Q: What does DFT-LDA give for Ru3Sc3Ge2Si in P-62m, no. 189?
A: The volume is 15.1 Å³/atom.

Task: estimate the r2SCAN meta-GGA result for Ga5InSb6 in P3m1, no. 156.
Answer: volume 29.9 Å³/atom

Task: estimate the HSE06 hybrid DFT result for AlFe2Mn in Fm-3m, no. 225 (remark: not the ground state; doubtful).
Answer: volume 14.1 Å³/atom

Q: What does r²SCAN+D3(BJ)-ATM give for RaLi2GeSe4 in I-42m, no. 121 (+0.8% (001) biaxial strain)?
A: The volume is 26.7 Å³/atom.

Task: estimate the HSE06 hybrid DFT result for GaTiN2 in R3m, no. 160.
Answer: volume 11.7 Å³/atom

Task: estimate the HISS result for ZrRu2N in Cmmm, no. 65.
Answer: volume 13.7 Å³/atom

Task: estimate the DFT (PBEsol) result for Au2RhSc in P4/mmm, no. 123 ([110] axis strained uniaxially by -3%).
Answer: volume 16.0 Å³/atom

Q: What does HSE06 hybrid DFT give for RbKPb2S3 in Cm?
A: The volume is 34.1 Å³/atom.

Task: estimate the PET-OMAD-S (machine-learned potential) result for ordered AgScS1.5Se0.5 in C2, no. 5 (+2% (001) biaxial strain).
Answer: volume 24.1 Å³/atom

Task: estimate the OFR2 result for Ga3Ru2 in I4/mmm, no. 139.
Answer: volume 13.6 Å³/atom

Experimentally, NaH (Fm-3m) has a volume of 14.53 Å³/atom (diffraction).
Q: What does PET-OMAD-S (machine-learned potential) give for rocksalt sodium hydride?
A: The volume is 13.8 Å³/atom.

When unstrained Au2S (Pn-3m) is measured, the volume is 21.09 Å³/atom (diffraction).
Q: What does HSE06 hybrid DFT give for gold(I) sulfide (Au2S) in Pn-3m, no. 224 ([111] axis strained uniaxially by +0.8%)?
A: The volume is 24.9 Å³/atom.

Q: What does N12 give for CdNi6Ti in P4/mmm, no. 123?
A: The volume is 11.9 Å³/atom.

Q: What does r2SCAN meta-GGA give for InY3N in Pm-3m, no. 221?
A: The volume is 22.3 Å³/atom.

Task: estimate the PET-OMAD-S (machine-learned potential) result for LiCa2SrN in P4/mmm, no. 123.
Answer: volume 25.7 Å³/atom

Task: estimate the PET-MAD-S 1.6 (machine-learned potential) result for AgGa2AsTe2 in I-4m2.
Answer: volume 28.0 Å³/atom